{"compound": "BiSb5Se2Te7", "space_group": "P3m1", "system": "substitutional As on the Se site (AsSe) (3-fold site), 1 out of 6", "method": "rev-vdW-DF2", "remark": "doubtful: it includes the strain energy of another functional's geometry", "substitution energy [eV]": 0.77}
{"compound": "AgSc2", "space_group": "C2/m", "method": "r2SCAN meta-GGA", "density of states N(E) averaged over approximately EF ± 0.4 eV [states/eV per atom]": 1.381}
{"compound": "TaWS3Se", "space_group": "Pm", "system": "sheet, 2 layers", "method": "r2SCAN+D3(BJ)", "cleavage energy Ecl [J/m2]": 0.50}
{"compound": "In2Ag3Au4", "space_group": "C2/m", "method": "DFT (PBEsol)", "atomic volume [Å³ per atom]": 17.7}
{"compound": "ZrPdNiSn", "space_group": "F-43m", "system": "(110) surface, 6.8 Å film", "method": "DFT (PBEsol)", "calculated electronic band gap [eV]": 0.00}
{"compound": "Ga5Co2Hf (100)", "space_group": "I4/mmm", "system": "5.9 Å thick film", "method": "DFT (PBEsol)", "E_surf [J/m2]": 1.78}
{"compound": "V2MgO4", "space_group": "Imma", "method": "AM05", "density of states N(E) averaged over approximately EF ± 0.4 eV [states/eV per atom]": 0.480, "DOS spin polarization near EF [%]": 84.74, "largest on-site spin moment [μB]": 2.021, "observed": "V2MgO4 (tetragonally distorted spinel, I-4m2): ordered moment 0.47 μB (for V, neutron diffraction)"}
{"compound": "Ge3Se4", "space_group": "C2/m", "method": "PET-OMAD-S (machine-learned potential)", "atomic volume [Å³ per atom]": 22.3}